Calculated properties

Compound	Space group	System	Functional	Remark	Result	expt.
In1 N2 Sc1	R-3m, #166	+5.4% shear strain between [0001] and [1-100]	optB86b-vdW	-	calculated min. direct gap 2.335 eV	-
Mg1 Zn1	Pmma, #51	-	PBEsol	-	volume 17.2 Å³ per atom	-
beta-CsCl	-	-	PBEsol	-	ν (Hill average) 0.305; longitudinal wave speed cL in a polycrystal 2.633 km s⁻¹; S-wave velocity of the polycrystalline material 1.395 km s⁻¹; elastic Debye temperature θD 134.8 K	CsCl (CsCl structure, Pm-3m): Debye temperature 168 K (0 K, from elastic constants, low-temperature limit); CsCl (CsCl type, Pm-3m): longitudinal speed of sound 2.809 km/s (298 K, Hill average from single-crystal constants, ultrasonic pulse), transverse speed of sound 1.576 km/s (293 K, Hill average from single-crystal constants, ultrasonic pulse); CsCl (cubic, Pm-3m): Poisson's ratio 0.27 (293 K, polycrystal average from single-crystal data)
LaRhSi3	I4mm	-	PBE	-	ΔHf -0.83 eV/atom	-
rhombohedral Sb	R-3m, #166	-1% biaxial strain in the (0001) plane	r2SCAN	-	isotropically averaged Drude plasma energy 2.186 eV; intraband plasma energy for polarisation parallel to the basal plane 2.417 eV; intraband plasma frequency ωp (E ∥ c) 1.630 eV; directionally averaged resistivity–mean free path product 89.03 10⁻¹⁶ Ω m²; product of resistivity and electron mean free path in the ab plane 76.56 10⁻¹⁶ Ω m²; ρ × λ parallel to the c axis 132.1 10⁻¹⁶ Ω m²	-
ZrOs2	P63/mmc	-	PET-OMAD-S (machine-learned potential)	-	Voigt–Reuss–Hill shear modulus 75.83 GPa; VRH Young's modulus 207.6 GPa; elastic stiffness constant C11 388.0 GPa; elastic stiffness constant C12 216.1 GPa; elastic stiffness constant C13 201.5 GPa; elastic stiffness constant C33 357.4 GPa	-
Pt1 Ta2 W1	P4/mmm, #123	-	PW91	-	volume 17.0 Å³ per atom	-
B1 N1	Fmm2, #42	-	LDA	-	average electron effective mass 0.46 m₀	-
wurtzite AlN	P63mc	+1.5% biaxial strain in the (0001) plane	PBE	-	calculated bandgap energy 3.75 eV	unstrained AlN (adamantine, P63mc): band gap 6.2 eV (300 K)
C2 Hf1 V1 W1	R3m, #160	-	r2SCAN	-	cell parameter a 3.098 Å; cell parameter along the c axis 21.67 Å; crystal density 12.09 g cm⁻³; mean nearest-neighbor separation 2.130 Å	-
β-cristobalite SiO2	I-42d, #122	-	PBEsol	-	volume 15.3 Å³ per atom	SiO2 (P3221): volume 12.57 Å³/atom (diffraction)
Ga3 Pt2	P-3m1, #164	-	PBEsol	-	ρ × λ parallel to the c axis 24.81 10⁻¹⁶ Ω m²	-
MgZnO2	R3m	+0.75% biaxial strain in the (0001) plane	PBEsol	-	elastic stiffness constant C33 211.2 GPa; elastic stiffness constant C44 37.57 GPa; ΔE vs. the undeformed cell 0.693 meV atom⁻¹; average in-plane stress (tensile positive) 1.870 GPa; ν (Hill average) 0.349; longitudinal wave speed cL in a polycrystal 6.603 km s⁻¹	-
C1 Ti1 W1	R3m, #160	-	MACE-MPA-0 (machine-learned potential)	-	ΔHf -0.42 eV/atom	-
L12 Pt3Zn	-	-	r2SCAN	-	volume 14.8 Å³ per atom	volume 14.75 Å³/atom (diffraction)
Al2 Ga1 N1 P2	P3m1, #156	-0.75% biaxial strain in the (0001) plane	r2SCAN	-	volume 16.7 Å³ per atom	-
B2 RuAl	-	+4.5% shear strain between [110] and [001]	PBEsol	-	electronic density of states near the Fermi level (within about 0.2 eV) 0.775 states/eV per atom; mean magnitude of the group velocity on the Fermi surface 5.630 10⁵ m/s; isotropically averaged Drude plasma energy 7.874 eV; directionally averaged resistivity–mean free path product 5.542 10⁻¹⁶ Ω m²; ΔE vs. the undeformed cell 11.34 meV atom⁻¹; τ_shear 6.159 GPa	-
Cd2 S2 Se1 Zn1	I-4m2, #119	-	PBEsol	-	lowest zone-centre optic mode frequency (negative when imaginary) 41.05 cm-1; mean κ_lat (T = 300 K) 5.848 W m-1 K-1; lattice thermal conductivity perpendicular to the c axis at 300 K 6.586 W m-1 K-1; average lattice thermal conductivity of the isotopically pure crystal at 300 K 5.996 W m-1 K-1	-
Mg1 Te4 Zn3	I-42m, #121	-	PBEsol	-	lowest zone-centre optic mode frequency (negative when imaginary) 50.07 cm-1; mean κ_lat (T = 300 K) 11.76 W m-1 K-1; lattice thermal conductivity perpendicular to the c axis at 300 K 11.80 W m-1 K-1; c-axis phonon thermal conductivity κph at T = 300 K 11.66 W m-1 K-1; average lattice thermal conductivity of the isotopically pure crystal at 300 K 12.14 W m-1 K-1	-
Ge1 Nb1 Si1 Ti1	Cmm2, #35	-	r2SCAN	-	volume 15.8 Å³ per atom	-
CsInSe2	I4/mcm	-	HSE06	-	calculated min. direct gap 2.585 eV	-
A15 Nb3Ga	Pm-3n	-	PBE	doubtful: it includes the strain energy of another functional's geometry	ΔHf -0.19 eV/atom	-
Br1 Tl1	Fm-3m, #225	on the lattice of TlCl	PBEsol	-	mean nearest-neighbor separation 3.160 Å; mean Br-site bond distance (CN = 6) 3.160 Å	-
Al2 As2 Ga1 Sb1	I-4m2, #119	-	r2SCAN	-	volume 25.0 Å³ per atom	-
zinc-blende AlAs	F-43m	+1.5% biaxial strain in the (110) plane	PBE	-	ΔE vs. the undeformed cell 4.588 meV atom⁻¹; average in-plane stress (tensile positive) 2.085 GPa	-
C1 Nb2 Si1	P-6m2, #187	-	PBEsol	-	elastic Debye temperature θD 471.1 K	-
C1 Mo2 N2 Nb1	P-6m2, #187	-	PBE	-	ΔHf -0.62 eV/atom	-
B1 Mo1 W1	P3m1, #156	-	PBEsol	-	B0 287 GPa	-
reidite (ZrSiO4)	I41/a	-	HSE06@PBE	-	calculated min. direct gap 6.522 eV	-
Ni2 Sc1 Si2	Fmmm, #69	-	PBEsol	-	elastic Debye temperature θD 479.1 K	-
D022 VAl3	-	+4.5% uniaxial strain along [110], other dimensions held	r2SCAN+D3(BJ)-ATM	-	mean magnitude of the group velocity on the Fermi surface 2.179 10⁵ m/s; ΔE vs. the undeformed cell 26.38 meV atom⁻¹; uniaxial tensile stress (negative in compression) 12.29 GPa	-
B2 RuGa	Pm-3m, #221	-	PET-OMAD-S (machine-learned potential)	-	longitudinal wave speed cL in a polycrystal 5.537 km s⁻¹; S-wave velocity of the polycrystalline material 2.903 km s⁻¹; elastic Debye temperature θD 407.6 K	-